Computed values

| formula | symmetry | case | functional | remark | highest-frequency Γ mode without LO–TO splitting [cm-1] | experiment |
|---|---|---|---|---|---|---|
| germanium(IV) selenide | I41/amd, #141 | - | DFT-LDA | without LO-TO splitting | 159 | - |
| InScAl2Sb4 | I-4 | on the lattice of InGaAl2Sb4 | DFT (PBEsol) | without LO-TO splitting | 323 | - |
| MgCa2F6 | P-31m, #162 | ε_[0001] = -3%, uniaxial | r2SCAN meta-GGA | without LO-TO splitting | 441 | - |
| Pt3RhCu2Al6 | I4mm, #107 | under biaxial strain of -2% in the (001) plane | PET-OMat-S (machine-learned potential) | without LO-TO splitting | 323 | - |
| Mg3Cd2ZnO6 | Amm2, #38 | - | r2SCAN+rVV10 | without LO-TO splitting | 595 | - |
| Ti5Pt | Cmmm, #65 | - | MACE-MPA-0 (machine-learned potential) | without LO-TO splitting | 203 | - |
| Ni2ScGe2 | I4/mmm, #139 | - | AM05 | without LO-TO splitting | 287 | - |
| Sr2HfAlO6 | Fm-3m, #225 | - | MACE-MPA-0 (machine-learned potential) | without LO-TO splitting | 737 | - |
| powellite (calcium molybdenum oxide) | - | under biaxial strain of +0.5% in the (110) plane | HSE06 hybrid DFT | without LO-TO splitting | 926 | unstrained CaMoO4 (I41/a): highest zone-centre phonon = 877 cm⁻¹ (Raman spectroscopy) |
| MgPtAgIn | F-43m, #216 | - | DFT (PBEsol) | without LO-TO splitting | 238 | - |
| Sn3Se2 | I4/mmm | - | rVV10 | without LO-TO splitting | 124 | - |
| Sc6AlSn | P4/mmm | - | PET-OMAD-S (machine-learned potential) | without LO-TO splitting | 250 | - |
| Mn2FeNi | Pmm2 | at 4 GPa | HSE06 hybrid DFT | without LO-TO splitting | 339 | - |
| niobium diarsenide | C2/m, #12 | - | PET-OMat-S+D3(BJ) (machine-learned potential) | without LO-TO splitting | 284 | highest zone-centre phonon = 300 cm⁻¹ (monoclinic, single crystal, 10 K, polarized Raman scattering) |
| F | R-3m | at 2 GPa | DFT-LDA | without LO-TO splitting | 985 | - |
| antiperovskite Ca3SnO | Pm-3m | -3% uniaxial strain along [111] | GAM | without LO-TO splitting | 280 | - |
| Ni7Al | I4/mmm, #139 | under biaxial strain of +1.5% in the (100) plane | PET-OMat-S (machine-learned potential) | without LO-TO splitting | 330 | - |
| V2Sn | I4/mmm, #139 | - | HSE06 hybrid DFT | without LO-TO splitting | 276 | - |
| Ta2Nb2AsN3 | Pmm2, #25 | under biaxial strain of -0.8% in the (001) plane | MACE-MPA-0 (machine-learned potential) | doubtful: it relaxed to a cell whose proportions differ from the given one's by over 8%; without LO-TO splitting | 449 | - |
| Hg2AlBiO6 | R3, #146 | in the unit cell of Cd2AlBiO6 | MACE-MPA-0 (machine-learned potential) | without LO-TO splitting | 594 | - |
| La2Fe2O3S2 | I4/mmm | - | PET-OMat-S (machine-learned potential) | without LO-TO splitting | 506 | - |
| LaLuCu2O2Se2 | P4mm, #99 | - | MACE-MPA-0+D3(BJ) (machine-learned potential) | without LO-TO splitting | 452 | - |
| Ti6N | P-31m | - | GFN1-xTB (tight binding) | without LO-TO splitting | 327 | - |
| SrVF6 | R-3m, #166 | - | DFT (PBEsol) | without LO-TO splitting | 620 | - |
| Hg2Zn3Se5 | R3m, #160 | - | PET-MAD-S 1.6 (machine-learned potential) | without LO-TO splitting | 229 | - |
| PtSi2 | Pnnm, #58 | - | HSE06 hybrid DFT | without LO-TO splitting | 458 | - |
| LaAlSi | P-6m2 | on the lattice of LaAlGe | HSE06 hybrid DFT | without LO-TO splitting | 401 | unstrained LaAlSi (body-centered tetragonal, LaPtGe-type, I41md): highest zone-centre phonon = 422 cm⁻¹ (single crystal, 300 K, polarized Raman spectroscopy) |
| Cs2Na2STe | P4mm, #99 | - | DFT (PBEsol) | without LO-TO splitting | 195 | - |
| YCu4Zn2 | I4/mmm | +0.75% biaxial strain in the (001) plane | HSE06 hybrid DFT | without LO-TO splitting | 257 | - |
| aluminium niobate | F-43m, #216 | P = 6 GPa | r2SCAN meta-GGA | without LO-TO splitting | 1122 | - |
| NbWAu8 | Cmmm, #65 | - | DFT (PBEsol) | without LO-TO splitting | 213 | - |
| In7As2Sb5 | R3m | -1.5% uniaxial strain along [11-20] | r2SCAN meta-GGA | without LO-TO splitting | 209 | - |